Task: estimate the HSE06 result for SrZrN2 (R-3m) (+3.6% biaxial strain in the (0001) plane, other dimensions held).
Answer: computed band gap 1.3 eV

Task: estimate the r2SCAN result for GaAl2P3 (Imm2) (+3% equibiaxial strain in (001)).
Answer: energy relative to the unstrained cell 15.47 meV/atom and mean in-plane stress, positive in tension 3.941 GPa

Q: What does r2SCAN give for CuTiSn (P63mc)?
A: The volume is 17 Å³/atom.

Q: What does PBEsol give for Ti4CrC4 (I4/m)?
A: The bulk modulus is 211 GPa.

Task: estimate the PBEsol result for ordered MgS0.2Se0.8 (I4/mmm).
Answer: hole mass (harmonic mean over directions) 0.374 m_e

Task: estimate the HSE06 result for Ni5Tl (Cmmm) (remark: doubtful: the cell isn't fully relaxed).
Answer: computed band gap 0.0 eV

Q: What does PET-MAD-S 1.6+D3(BJ) (machine-learned potential) give for Sc2AsPSe8 (P1) (remark: without LO-TO splitting)?
A: The highest zone-center phonon frequency is 430 cm-1.

Q: What does PBEsol give for VWP2 (P-3m1) (remark: without LO-TO splitting)?
A: The highest zone-center phonon frequency is 454 cm-1.

Task: estimate the PET-OMat-S (machine-learned potential) result for HgGa2S2Se2 (C2) (shear strain of +1.5% between the [100] and [010] directions).
Answer: energy relative to the unstrained cell 0.514 meV/atom and shear stress 0.421 GPa

Task: estimate the HSE06 result for YOs2P2 (I4/mmm).
Answer: lowest optical phonon at the zone centre (negative if imaginary) 91.84 cm⁻¹

Task: estimate the r2SCAN result for Sr2CP2BrI (Cm).
Answer: density 3.378 g/cm³, mean distance to the nearest neighbour 2.447 Å, lattice constant a 8.844 Å, lattice constant b 5.259 Å, lattice constant c 9.919 Å and β of the conventional cell 103.6 °

Q: What does vdW-DF2 give for SrRuRhAs2 (I-4m2)?
A: The computed band gap is 0.0 eV.

Q: What does PBEsol+DMFT give for Co7Al (Fm-3m) (under uniaxial strain of +1.5% in the [001] direction, other dimensions fixed)?
A: The largest lasting moment of a d shell in the paramagnet is 0.784 μB, the largest instantaneous moment of a d shell is 1.661 μB and the mass enhancement of the quasiparticles is 2.151.

Q: What does LDA give for TaRh (P4/mmm) (remark: without LO-TO splitting)?
A: The highest zone-center phonon frequency is 205 cm-1.

Task: estimate the PBEsol result for Sr4Pd4SbAs3 (Imm2).
Answer: volume 24 Å³/atom

Task: estimate the vdW-DF3-opt1 result for AgZnAlS3 (Cm).
Answer: formation energy -0.9 eV/atom

Task: estimate the r2SCAN result for Ca3LaPd2Zn4 (C2).
Answer: formation energy -0.5 eV/atom

Task: estimate the PET-OMat-S+D3(BJ) (machine-learned potential) result for ordered Cd0.75Zn0.25Se (R3m) (at p = 2 GPa).
Answer: lowest optical phonon at the zone centre (negative if imaginary) 23.32 cm⁻¹

Q: What does PET-MAD-S 1.6 (machine-learned potential) give for Al4P3As (Amm2)?
A: The shear modulus (Hill average) is 45.34 GPa, the Young's modulus (Hill average) is 113.5 GPa, the Poisson's ratio (Hill average) is 0.252, the Vickers hardness (empirical estimate) is 6.846 GPa, the longitudinal speed of sound in a polycrystal is 7.098 km/s and the transverse speed of sound in a polycrystal is 4.088 km/s.

Q: What does QSGW give for Ga3BP4 (P-4m2)?
A: The computed band gap is 1.7 eV.

Q: What does PBEsol give for NbNi2Si3 (P-4m2)?
A: The elastic constant C33 is 271.8 GPa, the elastic constant C44 is 55.05 GPa, the Poisson's ratio (Hill average) is 0.324, the longitudinal speed of sound in a polycrystal is 6.589 km/s, the transverse speed of sound in a polycrystal is 3.360 km/s and the elastic Debye temperature is 464.4 K.

Task: estimate the PBEsol result for ZrSi3C4 (P-4m2).
Answer: lowest optical phonon at the zone centre (negative if imaginary) 125.3 cm⁻¹

Measurements on unstrained Al5C3N (P63mc) find a highest zone-centre phonon of 855 cm⁻¹ (powder, Raman backscattering).
Q: What does r2SCAN give for Al5C3N (P63mc) (-1% equibiaxial strain in (0001)) (remark: without LO-TO splitting)?
A: The highest zone-center phonon frequency is 894 cm-1.

Task: estimate the rVV10 result for HfSeTe (P3m1) (+3% biaxial strain in (0001), no Poisson relaxation) (remark: without LO-TO splitting).
Answer: highest zone-center phonon frequency 178 cm-1